TlMoF6 (C2/m)
functional: r²SCAN
computed least direct gap: 0.50 eV

Li2ZrBr4Cl2 (C2/c)
functional: r²SCAN
volume: 27.1 Å³ per atom

RbKTbNbO5 (P4/nmm, no. 129)
functional: r²SCAN
formation energy: -2.87 eV per atom

Ta3Ni5 (P4/mmm, no. 123)
functional: r²SCAN
volume: 13.3 Å³ per atom

KPdSbO5 (C2/m, no. 12)
functional: r2SCAN+rVV10
net magnetic moment: 0.00 μB per atom

Mg2InSbN4 (Pmn21, no. 31)
functional: r²SCAN
net magnetic moment: 0.00 μB per atom

MnPdF4 (I-4m2, no. 119)
functional: r2SCAN+U
computed band gap: 1.86 eV

BiFeO4 (P2/c, no. 13)
functional: r²SCAN
net magnetic moment: 0.00 μB per atom

Pb2MnWO6 (lead manganese tungstate) (R-3, no. 148)
functional: r2SCAN+U
density: 9.38 g/cm³
energy above competing phases: 9 meV/atom

Ba2CdS3 (Pnma, no. 62)
functional: r²SCAN
formation energy: -1.91 eV per atom

NiBe3 (P63/mmc, no. 194)
functional: r²SCAN
bulk modulus: 158 GPa

UPuO4 (P4/mmm, no. 123)
functional: r²SCAN
volume: 13.2 Å³ per atom

Mn3As2 (P-3m1)
functional: r²SCAN
density: 5.62 g/cm³
cohesive energy: 3.49 eV/atom
states at Fermi level: 0.063 per eV per atom

ordered Sr0.5Ca0.5Al2 (F-43m, no. 216)
functional: r²SCAN
computed band gap: 0.00 eV

CoBO2F (C2, no. 5)
functional: r2SCAN+rVV10
volume: 10.3 Å³ per atom

UPt2Au2 (I4/mmm, no. 139)
functional: r²SCAN
formation energy: -0.43 eV per atom

EuCo2Si2 (I4/mmm)
functional: GGA-PBE
net magnetic moment: 0.00 μB per atom

Ba12Ni2Sn5 (P-6)
functional: r²SCAN
density: 5.04 g/cm³
energy above competing phases: 73 meV/atom
cohesive energy: 3.17 eV/atom
states at Fermi level: 0.20 per eV per atom

BiZrF7 (P21, no. 4)
functional: r²SCAN
net magnetic moment: 0.00 μB per atom

Gd(OH)3 (gadolinium hydroxide) (Cmc21, no. 36)
functional: r2SCAN+rVV10
largest atomic moment: 6.90 μB
magnetisation: 0.00 T
lead of parallel spins over the best other order: -1 meV per magnetic atom
measured: Gd(OH)3 (P63/m): saturation moment per atom = 0.9986 μB (powder, in a saturating field, 2 K, SQUID magnetisation)

SrIr2In3 (P6/mmm)
functional: r²SCAN
density: 10.02 g/cm³
energy above competing phases: 143 meV/atom
cohesive energy: 4.15 eV/atom
states at Fermi level: 0.53 per eV per atom

VW3C4 (R3m, no. 160)
functional: r²SCAN
formation energy: -0.23 eV per atom

Na2ZnSiO4 (sodium zinc orthosilicate) (Pc, no. 7)
functional: HSE
volume: 12.6 Å³ per atom
measured: volume = 12.51 Å³/atom (diffraction)

NiGa2O4 (nickel gallate) (Imma, no. 74)
functional: PBEsol+DMFT at 600 K
magnetic ions' share of the states at the poorer edge of that gap: 0.0 %